Formula	Symmetry	System	observed	Theory	Remark	Result
Al$_4$As$_3$Sb	Cm, monoclinic	(010)-plane biaxial strain: +0.5%	-	SevenNet-l3i5+D3(BJ) (machine-learned potential)	-	strain energy 0.444 meV per atom; average in-plane normal stress (+ tensile, − compressive) 0.582 GPa
In4Te2SeS	P3m1	P3m1 order with 12% unlike pairs	-	PBE+D3(BJ)	-	average volume per atom 31 Å³/atom
Au6CSi2	P-62m	at 4 GPa	-	PBEsol	-	density of states N(E) averaged over approximately E$_F$ ± 0.2 eV 0.383 states/eV per atom
Al$_{10}$CuPt$_4$	I4/mmm, tetragonal	uniaxially strained by +1.2% along [110]	-	LDA	-	theoretical bandgap energy 0.0 eV
AlCoNb	Amm2, orthorhombic	uniaxially strained by -1% along [010]	-	PBEsol	-	lattice parameter a 7.887 Å; lattice parameter b 4.927 Å; lattice parameter c 8.395 Å; crystallographic density D$_x$ 7.281 g/cm^3; average nearest-neighbor distance 2.484 Å; minimum first-shell distance around Nb 2.689 Å
In$_3$P$_2$Sb	P3m1, trigonal	-	-	PET-OMat-S (machine-learned potential)	-	average volume per atom 30 Å³/atom
GeSb$_2$S$_2$Te$_2$	Cm, monoclinic	P = 1.5 GPa	-	r2SCAN	-	lattice parameter a 13.04 Å; lattice parameter b 5.785 Å; lattice parameter c 11.74 Å; crystallographic density D$_x$ 5.252 g/cm^3; average nearest-neighbor distance 2.564 Å; minimum first-shell distance around S 2.328 Å
Mg2TiFe3O8	C2/c	-	-	PBE+U	-	average volume per atom 11 Å³/atom
GaInPAs	I2$_1$2$_1$2$_1$, orthorhombic	uniaxially strained by -1% along [010]	-	SevenNet-0 (machine-learned potential)	-	strain energy 0.432 meV per atom; uniaxial stress (tension positive) -0.551 GPa
wurtzite indium(III) antimonide	-	(10$\bar{1}$0)-plane biaxial strain: -1%	unstrained InSb (zinc blende, F-43m): highest zone-centre phonon 180 cm⁻¹ (Raman spectroscopy)	PET-MAD-S 1.6 (machine-learned potential)	without LO-TO splitting	ω$_{max}$(Γ) 178 cm-1
Mo$_3$TaS$_5$Se$_3$	P3m1, trigonal	(0001)-plane biaxial strain: +3%	-	rev-vdW-DF2	-	strain energy 23.68 meV per atom; average in-plane normal stress (+ tensile, − compressive) 6.502 GPa
Mg$_2$SSe	P3m1, trigonal	-	-	PBEsol	-	crystallographic density D$_x$ 2.730 g/cm^3; average nearest-neighbor distance 2.478 Å; lattice parameter a 4.120 Å; lattice parameter c 6.605 Å; average of the 4 shortest interatomic distances from the Mg site 2.509 Å
rutile-type nickel difluoride	-	(001)-plane biaxial strain: -1.6%	-	PBE	-	magnetic moment 0.0 μ_B/atom
Al$_5$NiCo$_4$	P4/m, tetragonal	(001)-plane biaxial strain: -3.6%	-	PBE	-	magnetic moment 0.0 μ_B/atom
NbBa$_2$ScO$_6$	P4/mmm, tetragonal	(001)-plane biaxial strain: -1.6%	-	PBE	-	average volume per atom 14 Å³/atom
MoLaMgRbO$_6$	F$\bar{4}$3m, cubic	-	-	vdW-DF-cx	doubtful	harmonic mean of the directional hole effective masses 1.550 m_0
MgCd3O4	Cm	-	-	PBE	-	crystallographic density D$_x$ 5.651 g/cm^3; average nearest-neighbor distance 2.106 Å; lattice parameter a 12.95 Å; lattice parameter b 3.545 Å; lattice parameter c 6.182 Å; β (conventional cell) 118.2 deg
Co$_4$MgO$_8$	R3m, rhombohedral	-	-	r2SCAN	-	magnetic moment 0.5 μ_B/atom
InSe (indium monoselenide)	Pnnm, orthorhombic	-	-	PBEsol	-	average volume per atom 25 Å³/atom
NbTaIn$_2$P$_4$I$_4$	-	two-dimensional structure	-	PBE	-	average nearest-neighbor distance 2.628 Å; thickness between the outermost atoms 3.255 Å; lattice parameter a 7.779 Å; lattice parameter b 14.06 Å; mean first-shell distance ⟨R⟩ for the I site 3.052 Å
IrCuAl2	Cmmm	-	-	LDA	-	crystallographic density D$_x$ 8.328 g/cm^3; average nearest-neighbor distance 2.511 Å; lattice parameter a 5.280 Å; lattice parameter b 8.655 Å; lattice parameter c 8.108 Å; average of the 10 shortest interatomic distances from the Ir site 2.546 Å
AlB$_3$N$_4$	Pmm2, orthorhombic	P = 1.5 GPa	-	rev-vdW-DF2	-	lattice parameter a 2.625 Å; lattice parameter b 6.049 Å; lattice parameter c 9.375 Å; crystallographic density D$_x$ 2.576 g/cm^3; average nearest-neighbor distance 1.479 Å
Cu$_3$Ni$_2$	C2/m, monoclinic	(001)-plane biaxial strain: -3%	-	r2SCAN	-	lattice parameter a 7.615 Å; lattice parameter b 3.436 Å; lattice parameter c 5.509 Å; crystallographic density D$_x$ 9.554 g/cm^3; average nearest-neighbor distance 2.417 Å; minimum first-shell distance around Cu 2.422 Å
Sb4SeTe5	R-3m	-2.25% biaxial strain in the (001) plane, other dimensions held	-	PBE+D3(BJ)	-	average nearest-neighbor distance 2.982 Å; minimum first-shell distance around Te 2.968 Å; distance from tellurium to the furthest atom in its first coordination sphere 3.111 Å